Simulation summary

Within MEAM (force field), MoPt3 (Pm-3m) (-0.75% biaxial strain in the (001) plane) is found to have an energy relative to the unstrained cell of 1.106 meV/atom and a mean in-plane stress, positive in tension of -1.620 GPa. Within PET-OMat-S (machine-learned potential), Sc5Cu4Al (P4/mmm) is found to have a bulk modulus of 84 GPa. Zr4In2AlGa (Cmmm) (+1% biaxial strain in the (001) plane) was studied in PBEsol, where its density of states within about 0.4 eV of the Fermi level equals 0.680 states/eV per atom, its energy relative to the unstrained cell equals 2.617 meV/atom and its mean in-plane stress, positive in tension equals 2.049 GPa. Within PET-MAD-S 1.6 (machine-learned potential), Nb2Sn3Ge (Fdd2) (+2.4% axial strain in the [001] direction) is found to have a volume of 21.5 Å³/atom. Within PET-OMat-S (machine-learned potential), Fe2Co3Al (C2/m) is found to have a shear modulus (Hill average) of 76.22 GPa, a Young's modulus (Hill average) of 198.3 GPa, a Poisson's ratio (Hill average) of 0.301, a longitudinal speed of sound in a polycrystal of 5.952 km/s, a transverse speed of sound in a polycrystal of 3.177 km/s and an elastic Debye temperature of 467.3 K. CsNa2Sb (Fm-3m) was studied in MACE-MPA-0 (machine-learned potential), where its formation energy equals -0.37 eV/atom. Ta2Nb7 (C2/m) was studied in r2SCAN (remark: doubtful: the k-mesh, or the interpolation on it, may be too coarse), where its lattice constant a equals 13.74 Å, its lattice constant b equals 4.659 Å and its lattice constant c equals 5.442 Å. Within MS0, HfSSe (P63mc) (+1.5% axial strain in the [1-100] direction) is found to have a theoretical smallest direct gap of 1.758 eV. Within r2SCAN+SOC, In2AgAu3Sn3 (P3m1) (sheared by +6.75% between the [11-20] and [0001] axes) is found to have a theoretical band gap of 0.00 eV. La2PdAs2 (P63/mmc) (P = 1 GPa) was studied in AM05, where its density of states within about 0.2 eV of the Fermi level equals 0.229 states/eV per atom. Within HSE06, Ta5Cr3 (P4/mmm) (at the lattice parameters of Ta5Mo3) is found to have a theoretical band gap of 0.00 eV. Rb2K2CdBi2 (R-3m) was studied in HSE06, where its theoretical band gap equals 0.82 eV. Within vdW-DF-cx, Pt4Rh (I4/m) (remark: doubtful: it includes the strain energy of another functional's geometry) is found to have a formation energy of -0.01 eV/atom. Within TPSS, Ge2H6O2S (Cmcm) (-2.25% axial strain along [010] at fixed cross-section) is found to have a theoretical smallest direct gap of 3.359 eV. Within PBEsol, ScPt3Ge (P4mm) is found to have a density of states within about 0.2 eV of the Fermi level of 0.366 states/eV per atom, a shear modulus (Hill average) of 47.93 GPa, a Young's modulus (Hill average) of 129.4 GPa, an elastic constant C11 of 213.3 GPa, an elastic constant C12 of 122.3 GPa and an elastic constant C13 of 97.28 GPa. Within LDA, rock salt yttrium monoselenide (-1.6% axial strain in the [001] direction) is found to have a volume of 22.2 Å³/atom. When unstrained YSe (Fm-3m) is measured, the volume is 23.19 Å³/atom (diffraction).